Simulation summary

Task: estimate the PBEsol+D3(BJ) result for the MgCa2Se3(100) surface (space group Immm) (4.0 Å thick).
Answer: calculated Eg^dir 2.444 eV

Q: What does PBEsol give for Sc5SeS5 (space group P-1) (remark: doubtful: it relaxed to a cell whose proportions differ from the given one's by over 8%)?
A: The formation energy from the elements is -1.98 eV atom⁻¹.

Q: What does HSE06 give for W on the Mo site (W_{Mo}) (site 2 of 2) in MoY3O6 (space group R-3) (substitution level 1/4) (remark: doubtful: the cells may be in different spin or electronic states, so their differences needn't come from the stated change)?
A: The total magnetic moment per cell is 6 Bohr magnetons.

Q: What does GW (G0W0@PBE) give for the (010) surface of AgAlS2 (space group Pna21) (3.9 Å film)?
A: The calculated Eg^dir is 5.011 eV.
In experiments on bulk AgAlS2 (chalcopyrite, I-42d), the band gap is 3.13 eV.

Task: estimate the TM result for a neutral Ca vacancy in Ca3SiO5 (space group P63mc) (36-atom cell, from the pure elements) (remark: doubtful: it includes the strain energy of another functional's geometry).
Answer: formation energy E_f 7.29 eV

Q: What does r2SCAN give for Sc on the Ti site (Sc_{Ti}) in Mo4Ti (space group R-3m) (substitution level 1/7)?
A: The ΔE_sub is 0.92 eV.

Task: estimate the PBEsol result for Ca6ZnGa (space group I4/mmm) (remark: without LO-TO splitting).
Answer: ω_max(Γ) 184 cm-1

Q: What does r2SCAN give for the NbCrCN(11-20) surface (space group R3m) (6.1 Å thick) (remark: doubtful)?
A: The specific surface energy is 2.79 J m⁻².

Task: estimate the PET-OMat-S (machine-learned potential) result for Ga2MnMo3C2 (space group P3m1) (remark: without LO-TO splitting).
Answer: ω_max(Γ) 592 cm-1

Task: estimate the r2SCAN result for the (100) surface of ZrNiSi (space group Imm2) (3.9 Å film).
Answer: specific surface energy 2.30 J m⁻²

Task: estimate the r2SCAN result for In on the Sb site (In_{Sb}) in ZnHf5Sb3 (space group P63/mcm) (16.7% In substitution).
Answer: N(E) within ~0.4 eV of EF 0.470 states/eV per atom

Task: estimate the PBEsol result for Cd3SnSe4 (space group I-42m).
Answer: hole effective mass (harmonic mean over directions) 0.716 m₀

Task: estimate the r²SCAN+D3(BJ) result for a neutral vacancy on the Pt sublattice (V_{Pt}) (next to 6 Se) in Pt2TiSSe5 (space group P3m1) (36 atoms per supercell).
Answer: average outward movement of the atoms coordinating the defect site -0.149 Å and maximum displacement of a host atom from its unrelaxed position 0.705 Å

Task: estimate the PBEsol result for GaCo2Ir (space group F-43m).
Answer: bulk modulus K 233 GPa

Q: What does LDA give for ZnLiRuZr3 (space group I4/mmm)?
A: The calculated bandgap energy is 0.00 eV.

Task: estimate the LDA result for RuRh2Pd (space group P4/mmm).
Answer: N(E) within ~0.2 eV of EF 1.163 states/eV per atom and mean magnitude of the group velocity on the Fermi surface 4.327 10⁵ m/s

Task: estimate the PBEsol result for the VCoO4(001) surface (space group C2/m) (11.8 Å thick) (remark: doubtful: the gap is so narrow that the bands may be crossed or inverted).
Answer: calculated Eg^dir 0.048 eV

Task: estimate the SOGGA result for La2Zn3AlGe4 (space group C222).
Answer: N(E) within ~0.4 eV of EF 0.415 states/eV per atom

Q: What does HSE06 give for the IrTa(110) surface (space group I41/amd) (9.6 Å thick)?
A: The calculated bandgap energy is 0.00 eV.

Task: estimate the SG4 result for the LiPoO2Br(001) surface (space group P21/m) (14.3 Å thick).
Answer: IP 5.65 eV

Q: What does HISS+SOC give for a neutral vacancy on the Ba sublattice (V_{Ba}) (site 2 of 2) in Hf2YBa3O9 (space group P-3m1) (30 atoms per supercell)?
A: The N(E) within ~0.4 eV of EF is 0.533 states/eV per atom.

Task: estimate the HSE12s result for the Mo4W4Ta(100) surface (space group I4/mmm) (14.2 Å thick).
Answer: calculated bandgap energy 0.00 eV

Task: estimate the optB88-vdW result for Tl substituting for Sn in SnSb2Te4 (space group R-3m) (1 in 4) (remark: doubtful: it includes the strain energy of another functional's geometry).
Answer: ΔE_sub 0.18 eV

Task: estimate the TM result for RhCuSe4 (space group P2/m) (remark: doubtful: it includes the strain energy of another functional's geometry).
Answer: formation energy from the elements -0.26 eV atom⁻¹

Q: What does r2SCAN give for strontium pyroantimonate (Sr2Sb2O7) (space group Cmc21) (remark: doubtful: the gap is so narrow that the bands may be crossed or inverted)?
A: The calculated bandgap energy is 0.07 eV.
When Sr2Sb2O7 (Imma) is measured, the optical gap is 4.3 eV (from a Tauc plot, at an unstated temperature, by diffuse reflectance, on a powder).

Q: What does PBEsol give for the InBiSe3(100) surface (space group Pnma) (4.9 Å thick)?
A: The specific surface energy is 0.23 J m⁻².

Task: estimate the r2SCAN result for Cu3PS4 (space group P-43m).
Answer: lattice parameter a 5.156 Å, mass density 4.239 g/cc, average distance from each atom to its closest neighbor 2.166 Å and P–neighbour distance averaged over the 4 closest atoms 2.098 Å

Task: estimate the PBEsol result for a neutral Zn self-interstitial (Zn_{i}) in Al2Zn2MgBa (space group P-3m1) (24-site supercell, all Δμ = 0 relative to the elemental phases).
Answer: formation energy E_f 0.64 eV

Q: What does BEEF-vdW give for a neutral Pt-on-Ga antisite (site 1 of 3) in Y2RuPt3Ga4 (space group P-4m2) (30-atom cell, from the pure elements) (remark: doubtful: it includes the strain energy of another functional's geometry)?
A: The formation energy E_f is 0.55 eV.

Task: estimate the r2SCAN result for In on the Ag site (In_{Ag}) in Ag2PtY (space group I4/mmm) (substitution level 1/18).
Answer: N(E) within ~0.4 eV of EF 0.301 states/eV per atom

Task: estimate the HSE06 result for WZnCd2O6 (space group P21/c).
Answer: calculated Eg^dir 4.037 eV

Q: What does PBEsol give for the Au3Ca2Sr(101) surface (space group P4/mmm) (3.4 Å thick)?
A: The workfunction is 3.05 eV.